Simulation summary

MACE-MPA-0 (machine-learned potential) gives CsMg2Cu2As3 (space group Pmmm) a cell volume per atom of 24.7 Å3/atom.

vdW-DF-cx gives CsNa2SbSe4 (space group I-42m) a cell volume per atom of 33.0 Å3/atom.

r2SCAN gives ZnAu2Ga (space group P63/mmc) a cell volume per atom of 17.4 Å3/atom.

PBEsol predicts that In2GaP2As (space group Immm) (at 10 GPa) has a cell volume per atom of 17.9 Å3/atom.

HSE06 gives CaGd3Se4 (space group Cmmm) (remark: not the ground state) a cell volume per atom of 24.8 Å3/atom.

r2SCAN+D3(BJ) predicts that CO2 (carbon dioxide) (space group P42/mnm) (remark: doubtful: two programs disagree under rVV10) has a cell volume per atom of 14.0 Å3/atom. In experiments on CO2 (Pa-3), the volume is 14.82 Å³/atom (150 K, diffraction).

SevenNet-0 (machine-learned potential) gives AsBi (space group C2/m) a cell volume per atom of 28.7 Å3/atom.

HSE06 predicts that V8CrW (space group C2/m) (remark: doubtful: it relaxed to a cell whose proportions differ from the given one's by over 8%) has a cell volume per atom of 13.1 Å3/atom.

r2SCAN+D3(BJ) predicts that C20H16Br2 (space group P-1) has a cell volume per atom of 10.3 Å3/atom. In experiments on it, the volume is 10.60 Å³/atom (133 K, diffraction).

r2SCAN gives SnGeSeTe (space group R3m) (+1% (10-10) biaxial strain) a cell volume per atom of 28.5 Å3/atom.

rev-vdW-DF2 predicts that HfTaTeSSe2 (space group C2/m) (+1.6% (010) biaxial strain) has a cell volume per atom of 24.8 Å3/atom.

PBEsol gives ScSn2TaO6 (space group P4/mmm) a cell volume per atom of 13.1 Å3/atom.

PBEsol gives MoC (molybdenum monocarbide) (space group P63/mmc) a cell volume per atom of 10.3 Å3/atom.

PBEsol predicts that CrTiCl5 (space group Immm) has a cell volume per atom of 23.9 Å3/atom.

PBEsol gives CoNi5 (space group P4/mmm) (+0.5% (001) biaxial strain) a cell volume per atom of 10.4 Å3/atom.

rev-vdW-DF2 gives GaSeF (space group C2/m) a cell volume per atom of 19.4 Å3/atom.

r2SCAN+rVV10 gives SnMo2Se2Te4 (space group P3m1) a cell volume per atom of 26.6 Å3/atom.

PBEsol gives Zr3Ga3Al2 (space group Pmmm) (-0.75% biaxial strain in the (100) plane) a cell volume per atom of 17.6 Å3/atom.

LDA gives B2 ScAg a cell volume per atom of 18.6 Å3/atom. In experiments on ScAg (Pm-3m), the volume is 19.86 Å³/atom (diffraction).

HSE06 gives NaAgBaFeV2O8 (space group P3m1) a cell volume per atom of 13.1 Å3/atom.

SevenNet-l3i5 (machine-learned potential) predicts that LaRuPtSi2 (space group P4/nmm) has a cell volume per atom of 18.1 Å3/atom.

PET-OMat-S (machine-learned potential) gives BaSr2Hg4 (space group Immm) (-4.5% (001) biaxial strain) a cell volume per atom of 33.1 Å3/atom.

r2SCAN predicts that CuAl6 (space group I4/mmm) has a cell volume per atom of 15.1 Å3/atom.

LDA gives GeSi5 (space group P3m1) a cell volume per atom of 20.1 Å3/atom.

PBEsol predicts that WAu5 (space group P-62m) has a cell volume per atom of 16.9 Å3/atom.

PET-OMAD-S (machine-learned potential) gives V2GaGe (space group P63/mmc) a cell volume per atom of 15.3 Å3/atom.

r2SCAN predicts that ε-Bi2O3 (space group Pccn) (+2% uniaxial strain along [100]) has a cell volume per atom of 18.3 Å3/atom. In experiments on unstrained Bi2O3 (Pccn), the volume is 17.62 Å³/atom (293 K, diffraction).

MACE-MPA-0 (machine-learned potential) predicts that Pd2CuSn4 (space group C2/m) has a cell volume per atom of 21.4 Å3/atom.

r2SCAN gives HfWO5 (space group C2/m) a cell volume per atom of 14.1 Å3/atom.

r2SCAN predicts that MnMoAs2 (space group Pmn21) (ferromagnetic alignment) has a cell volume per atom of 16.1 Å3/atom.

r2SCAN gives TaNb2N3 (space group Immm) a cell volume per atom of 10.8 Å3/atom.

r2SCAN predicts that AgH2PO4 (space group Fdd2) has a cell volume per atom of 10.4 Å3/atom.